Crystal & Space group & System & Functional & Calculated direct band gap [eV] & measured \\
\hline
Ge3 S1 Se1 Te1 & P3m1 & - & HSE06 & 0.650 & - \\
Ge2 Sb1 Sc1 Te5 & P3m1 & uniaxial strain ∥ [11$\bar{2}$0]: -1% & PBE0 & 1.240 & - \\
N1 O2 Sr1 Ta1 & Ama2 & - & HSE06+D3(BJ) & 2.302 & N1 O2 Sr1 Ta1 (tetragonal perovskite, I4/mcm): band gap 2.1 eV (powder, diffuse reflectance) \\
Hf3TiS8 & P2/m & on the lattice of Hf3ZrS8 & LDA & 0.409 & - \\
SnGeSi2O8 & Cmm2 & -3% uniaxial strain along [100] & PBEsol & 2.242 & - \\
Ag2 Nb1 O6 Ta1 & R3 & pressurized to 6 GPa & PBE0 & 3.647 & - \\
Al2 In1 P3 & Pmm2 & -1.2% isotropic strain within the (010) plane & PW91 & 1.492 & - \\
Cl6 Li1 Lu1 Rb2 & R$\bar{3}$m & lattice fixed to that of Cs$_2$LiLuCl$_6$ & LDA & 4.987 & - \\